First-principles data

PBE+D3(BJ) gives ordered MoS0.5SeTe0.5 in P3m1, #156 (ε_biax = +0.8% in the (0001) plane) a mean atomic volume of 20.4 Å³/atom. GFN1-xTB (tight binding) predicts that Ga6Al2NP7 in Pm, #6 (ε_biax = -0.8% in the (100) plane) has a mean atomic volume of 20.8 Å³/atom. DFT (PBE) gives CuPt-ordered GaP0.5As0.5 (uniaxial strain ε = +1.5% along [11-20]) a mean atomic volume of 22.4 Å³/atom. DFT (PBE) gives ordered SrZr0.5Ti0.5O3 in I4/m, #87 a mean atomic volume of 13.3 Å³/atom. DFT (PBEsol) predicts that ordered Ge0.2Si0.8C in I-4, #82 has a mean atomic volume of 10.6 Å³/atom. DFT-LDA gives ordered Nb0.5Ta0.5MoS4 in P-6m2, #187 a mean atomic volume of 17.4 Å³/atom. MACE-MPA-0 (machine-learned potential) predicts that Pb2HfTiO6 in P4mm (+1.6% biaxial strain in the (110) plane) has a mean atomic volume of 14.2 Å³/atom. MACE-MPA-0 (machine-learned potential) predicts that RuTaO4 in Cmmm, #65 has a mean atomic volume of 11.6 Å³/atom. DFT (PBEsol) gives Ca2PBr in P-6m2, #187 a mean atomic volume of 30.7 Å³/atom. PET-OMat-S (machine-learned potential) predicts that K2NaMoF6 in Fm-3m, #225 has a mean atomic volume of 16.4 Å³/atom. As measured, it has a volume of 15.36 Å³/atom (diffraction). EAM (force field) gives WTaCuAl5 in P4/mmm a mean atomic volume of 16.1 Å³/atom. DFT (PBE) gives TaRu2 in Fd-3m a mean atomic volume of 15.6 Å³/atom. PET-OMat-S (machine-learned potential) predicts that gamma-Nb4N3 has a mean atomic volume of 12.2 Å³/atom. DFT (PBE) gives Hf5CN4 in R-3m, #166 (uniaxial strain ε = -1.5% along [1-100]) a mean atomic volume of 11.8 Å³/atom. DFT (PBE) predicts that YScIn2N4 in P2/m has a mean atomic volume of 13.2 Å³/atom. PET-OMat-S (machine-learned potential) gives W2CrTeO12 in Imm2, #44 a mean atomic volume of 13.9 Å³/atom. PET-OMat-S (machine-learned potential) gives Cu6Cl5I in Cmmm, #65 a mean atomic volume of 18.1 Å³/atom. DFT (PBE) predicts that InAlAsSb in R3m has a mean atomic volume of 29.8 Å³/atom. DFT (PBEsol) gives Sr2NiMoO6 in Fm-3m (-1% biaxial strain in the (001) plane) a mean atomic volume of 11.8 Å³/atom. Measurements on unstrained Sr2NiMoO6 (I4/m) find a volume of 12.16 Å³/atom (diffraction). DFT (PBEsol) predicts that BeCd4Se2Te3 in Cm (-1% uniaxial strain along [001]) has a mean atomic volume of 28.7 Å³/atom. DFT (PBE) predicts that ordered Hf0.5Ti0.5Si0.5Ge0.5 in Pmm2, #25 (P = 4 GPa) has a mean atomic volume of 16.4 Å³/atom. PET-OMat-S (machine-learned potential) predicts that GeBiSbSe4 in I-4m2, #119 has a mean atomic volume of 27.4 Å³/atom. DFT (PBEsol) predicts that TaSi4C5 in P3m1, #156 has a mean atomic volume of 11.1 Å³/atom. MACE-MPA-0 (machine-learned potential) gives 15R-SiC in R3m, #160 a mean atomic volume of 10.6 Å³/atom. As measured, SiC (P3m1) has a volume of 10.34 Å³/atom (diffraction). SevenNet-l3i5 (machine-learned potential) gives ordered PtRuGe0.5Si0.5 in R3m, #160 a mean atomic volume of 16.0 Å³/atom. DFT (PBE) predicts that ordered Hf0.25Zr0.5Ti0.25O2 in Cmmm, #65 (ε_biax = -2% in the (001) plane) has a mean atomic volume of 12.0 Å³/atom. PET-OMAD-S (machine-learned potential) predicts that TlSbPBr in R3m (+1.6% biaxial strain in the (0001) plane) has a mean atomic volume of 27.7 Å³/atom. GFN1-xTB (tight binding) predicts that SnSi3CGe3 in Cm, #8 (ε_biax = +1.5% in the (001) plane) has a mean atomic volume of 20.8 Å³/atom. CHGNet 0.3.0 (machine-learned potential) gives wurtzite LiF (ε_biax = -1% in the (11-20) plane) a mean atomic volume of 10.5 Å³/atom. In experiments on unstrained LiF (Fm-3m), the volume is 8.17 Å³/atom (diffraction). DFT (PBE) gives beta-CuCl a mean atomic volume of 20.0 Å³/atom. In experiments on CuCl (P63mc), the volume is 21.25 Å³/atom (diffraction). DFT (PBEsol) gives monoclinic Li2MnO3 (uniaxial strain ε = +0.75% along [100]) (remark: not the ground state) a mean atomic volume of 8.1 Å³/atom. Experimentally, unstrained Li2MnO3 (C2/m) has a volume of 8.24 Å³/atom (diffraction). GFN1-xTB (tight binding) predicts that zinc-blende AlAs has a mean atomic volume of 21.7 Å³/atom. In the lab, it shows a volume of 22.67 Å³/atom (diffraction).